We ran r²SCAN on C (Fmmm, no. 69) (+4.5% shear deformation between [010] and [001]) and found that its calculated energy gap is 0.00 eV. When unstrained C (diamond, Fd-3m) is measured, the band gap is 5.4 eV (298 K).

When InNbO4 (P-4m2) (at 2 GPa) is calculated with GW (G0W0 from PBE), the calculated energy gap is 3.04 eV.

When Si2CGe (P3m1) is calculated with RPBE, the calculated energy gap is 0.00 eV.

We ran GGA-PBEsol on Al2Cd4AgIr (R3m, no. 160) (at 15 GPa) and found that its calculated energy gap is 0.00 eV.

We ran LDA on a free-standing 2D crystal of CdSe and found that its calculated energy gap is 0.33 eV.

When SnSrS3 (R3m, no. 160) (at 3 GPa) is calculated with rev-vdW-DF2, the calculated energy gap is 0.37 eV.

When Bi2CuAg5 (Pmm2, no. 25) is calculated with PW91, the calculated energy gap is 0.00 eV.

We ran GGA-PBE on Pd2InSb (P21) (at 4 GPa) and found that its calculated energy gap is 0.00 eV.

When CuPt-ordered In0.5Ga0.5P (at 1.5 GPa) is calculated with HSE06@PBE, the calculated energy gap is 1.59 eV. Measurements on In0.5Ga0.5P (R3m) at ambient pressure find a band gap of 1.8 eV (spontaneously ordered sample, approximate value).

We ran HSE06@PBE on TlGaS2 (P3m1) and found that its calculated energy gap is 1.12 eV. Measurements on TlGaS2 (monoclinic layered, C2/c) find a band gap of 2.46 eV (300 K).

When ordered Mg0.5Zn0.5SiO3 (R3, no. 146) is calculated with HSE06@PBE, the calculated energy gap is 6.65 eV.

When Hf3SiO8 (C2/m) (+2% biaxial strain in the (010) plane) is calculated with GGA-PBEsol, the calculated energy gap is 2.71 eV.

When InRbCs2F6 (Fm-3m, no. 225) is calculated with GGA-PBE, the calculated energy gap is 5.41 eV.

When NiFe5 (R-3m, no. 166) (under biaxial strain of +1.6% in the (11-20) plane, other dimensions fixed) is calculated with GGA-PBE, the calculated energy gap is 0.00 eV.

When HfMoCo2Si2 (Pmc21) is calculated with GGA-PBEsol, the calculated energy gap is 0.00 eV.

We ran HSE06@PBE on ordered GeS0.25Se0.5Te0.25 (Pm, no. 6) (under biaxial strain of +0.5% in the (001) plane) and found that its calculated energy gap is 1.15 eV.